DFT results

When MgHfO₃ (magnesium hafnate) (space group R3̄, #148) is calculated with r2SCAN, the a-axis length is 5.303 angstrom and the c-axis length is 14.11 angstrom.
When substitutional iridium on the tantalum site in alpha-tantalum hemicarbide (space group P3̄m1, #164) (16.7% Ir) is calculated with r2SCAN, the a-axis length is 3.103 angstrom, the c-axis length is 4.832 angstrom, the average bond length at the dopant site (3 nearest neighbors) is 2.239 angstrom and the change in cell volume per atom is -2.672 %.
We ran PBEsol on substitutional lead on the manganese site in full-Heusler AlCo₂Mn (1 in 8) and found that its a-axis length is 5.684 angstrom, its average bond length at the dopant site (8 nearest neighbors) is 2.545 angstrom and its change in cell volume per atom is 3.194 %.
We ran r2SCAN on GaAuBa (space group P2₁3, #198) and found that its a-axis length is 6.971 angstrom, its crystallographic density D_x is 7.921 g/cm3, its mean nearest-neighbor separation is 2.795 angstrom and its shortest interatomic distance is 2.521 angstrom. As measured, it has a = 6.935 Å.
When substitutional tellurium on the antimony site (8-fold site) in CdSrRaSb₂ (space group Cmc2₁, #36) (1 in 12) is calculated with r2SCAN, the a-axis length is 4.945 angstrom, the b-axis length is 19.10 angstrom, the c-axis length is 7.839 angstrom, the average bond length at the dopant site (8 nearest neighbors) is 3.470 angstrom and the change in cell volume per atom is 0.302 %.
We ran r2SCAN on Pb substituting for Ga (site 1 of 3) in Sr2NiZn3Ga4 (space group C222) (1 in 12) and found that its a-axis length is 6.143 angstrom, its b-axis length is 6.149 angstrom, its c-axis length is 10.59 angstrom, its average bond length at the dopant site (4 nearest neighbors) is 2.787 angstrom and its change in cell volume per atom is 2.309 %.
We ran r2SCAN+D3(BJ) on substitutional tin on the bismuth site in GeBiTe₃ (space group P3̄1m, #162) (1 in 6) and found that its a-axis length is 7.333 angstrom, its c-axis length is 7.368 angstrom, its average bond length at the dopant site (6 nearest neighbors) is 3.121 angstrom and its change in cell volume per atom is -1.787 %.
When substitutional cobalt on the hafnium site in cubic hafnium(IV) nitride (1 in 12) is calculated with PBEsol, the a-axis length is 6.641 angstrom and the change in cell volume per atom is -0.469 %.
When Ga substituting for Si in Cu5Si2S7 (space group P1) (1 in 4) is calculated with r2SCAN, the a-axis length is 5.285 angstrom, the b-axis length is 6.362 angstrom, the c-axis length is 8.148 angstrom, the average bond length at the dopant site (4 nearest neighbors) is 2.284 angstrom and the change in cell volume per atom is 1.000 %.
We ran HSE06 on RbSbS₂ (space group P1̄, #2) and found that its a-axis length is 6.674 angstrom, its b-axis length is 6.626 angstrom, its c-axis length is 12.20 angstrom, its crystallographic density D_x is 3.594 g/cm3, its mean nearest-neighbor separation is 2.640 angstrom and its shortest interatomic distance is 2.391 angstrom. Experimentally, it has a = 6.473, b = 6.473 Å (experimental cell quoted from the ICSD, on the paper's own axes).
We ran r2SCAN on Zr₄HfC₄ (space group I4/m, #87) and found that its a-axis length is 7.447 angstrom, its c-axis length is 4.695 angstrom, its crystallographic density D_x is 7.544 g/cm3, its mean nearest-neighbor separation is 2.245 angstrom and its shortest interatomic distance is 2.236 angstrom.
When substitutional tin on the gallium site in Ga₂Se₅ (space group I4/m, #87) (1 in 8) is calculated with r2SCAN, the a-axis length is 7.413 angstrom, the c-axis length is 6.586 angstrom, the average bond length at the dopant site (4 nearest neighbors) is 2.712 angstrom and the change in cell volume per atom is 2.018 %.
When substitutional lead on the antimony site (site 1 of 2) in SnSc₈Sb₅ (space group I4̄, #82) (1 in 10) is calculated with r2SCAN, the a-axis length is 8.720 angstrom, the c-axis length is 8.687 angstrom, the average bond length at the dopant site (8 nearest neighbors) is 3.043 angstrom and the change in cell volume per atom is 0.489 %.
We ran r2SCAN on Zn₄MoZr (space group F4̄3m, #216) and found that its a-axis length is 7.104 angstrom.
When substitutional lithium on the magnesium site in MgNaRb₂F₆ (space group Fm3̄m, #225) (1 in 4) is calculated with r2SCAN, the a-axis length is 8.420 angstrom, the average bond length at the dopant site (6 nearest neighbors) is 1.973 angstrom and the change in cell volume per atom is -0.512 %.
We ran r2SCAN on substitutional copper on the zinc site in ZnIr₉V₂ (space group P4/mmm, #123) (1 in 4) and found that its a-axis length is 3.816 angstrom, its c-axis length is 11.45 angstrom, its average bond length at the dopant site (12 nearest neighbors) is 2.715 angstrom and its change in cell volume per atom is -0.218 %.
We ran r2SCAN on Sn₄Pt₃RhCa₂ (space group P4̄m2, #115) and found that its a-axis length is 4.429 angstrom and its c-axis length is 11.14 angstrom.
When substitutional boron on the platinum site in tetragonal platinum(II) sulfide (1 in 16) is calculated with r2SCAN, the a-axis length is 3.470 angstrom, the c-axis length is 6.074 angstrom, the average bond length at the dopant site (4 nearest neighbors) is 2.105 angstrom and the change in cell volume per atom is -2.076 %.
When substitutional nickel on the palladium site in a sheet of Pd₂FeO₆ (1 in 8) is calculated with r2SCAN (remark: doubtful: the cells may be in different spin or electronic states, so their differences needn't come from the stated change), the a-axis length is 5.102 angstrom, the thickness excluding van der Waals radii is 1.945 angstrom, the average bond length at the dopant site (6 nearest neighbors) is 1.884 angstrom and the relative change in area per atom is -4.072 %.
When HfZr3S3Se5 (space group Cm) is calculated with r2SCAN+D3(BJ), the a-axis length is 25.18 angstrom, the b-axis length is 3.731 angstrom and the c-axis length is 6.457 angstrom.
We ran HSE06 on substitutional tin on the zinc site in wurtzite zinc telluride (1 in 18) and found that its a-axis length is 4.372 angstrom, its c-axis length is 7.210 angstrom, its average bond length at the dopant site (4 nearest neighbors) is 3.022 angstrom and its change in cell volume per atom is 2.761 %.
When Zn2Cr3GaSe8 (space group R-3m) is calculated with r2SCAN (remark: not the ground state), the a-axis length is 7.476 angstrom and the c-axis length is 18.32 angstrom.
We ran r2SCAN on Ba substituting for Sr in SrRh2B2 (space group Fddd) (1 in 8) and found that its a-axis length is 6.056 angstrom, its b-axis length is 9.413 angstrom, its c-axis length is 10.66 angstrom, its average bond length at the dopant site (24 nearest neighbors) is 3.411 angstrom and its change in cell volume per atom is 0.746 %.
We ran r2SCAN on Cu₆NiRh (space group P4/mmm, #123) and found that its a-axis length is 3.593 angstrom and its c-axis length is 7.215 angstrom.
We ran r2SCAN on substitutional platinum on the palladium site in PdMg₅ (space group P31m, #157) (1 in 12) and found that its a-axis length is 5.283 angstrom, its c-axis length is 4.813 angstrom, its average bond length at the dopant site (12 nearest neighbors) is 2.962 angstrom and its change in cell volume per atom is -0.241 %.
When CaMgPd2Ga2 (space group P-3m1) is calculated with r2SCAN, the a-axis length is 4.377 angstrom and the c-axis length is 6.877 angstrom.
We ran r2SCAN on Se substituting for Sb (site 2 of 2) in B6P3AsSb2 (space group Cm) (1 in 12) and found that its a-axis length is 11.21 angstrom, its b-axis length is 3.387 angstrom, its c-axis length is 9.679 angstrom, its average bond length at the dopant site (4 nearest neighbors) is 2.195 angstrom and its change in cell volume per atom is -0.503 %.
When substitutional bismuth on the selenium site in CdY₂Se₄ (space group I4₁/amd, #141) (1 in 16) is calculated with PBEsol, the a-axis length is 8.219 angstrom, the c-axis length is 11.77 angstrom, the average bond length at the dopant site (4 nearest neighbors) is 3.024 angstrom and the change in cell volume per atom is 1.552 %.
We ran PBEsol on CoFe₃Mn (space group Cmmm, #65) and found that its a-axis length is 3.944 angstrom, its b-axis length is 19.82 angstrom, its c-axis length is 2.775 angstrom, its crystallographic density D_x is 8.617 g/cm3, its mean nearest-neighbor separation is 2.410 angstrom and its shortest interatomic distance is 2.409 angstrom.
When a sheet of CaBi2S4 is calculated with HSE06, the a-axis length is 4.029 angstrom and the thickness excluding van der Waals radii is 9.843 angstrom.
When Sb substituting for Mo in TiMoAlN (space group P63mc) (1 in 8) is calculated with r2SCAN, the a-axis length is 2.998 angstrom, the c-axis length is 13.75 angstrom, the average bond length at the dopant site (3 nearest neighbors) is 2.618 angstrom and the change in cell volume per atom is 3.417 %.
We ran r2SCAN on substitutional iron on the gallium site in chalcopyrite copper gallium sulfide (1 in 8) and found that its a-axis length is 5.315 angstrom, its c-axis length is 10.52 angstrom, its average bond length at the dopant site (4 nearest neighbors) is 2.289 angstrom and its change in cell volume per atom is -0.110 %.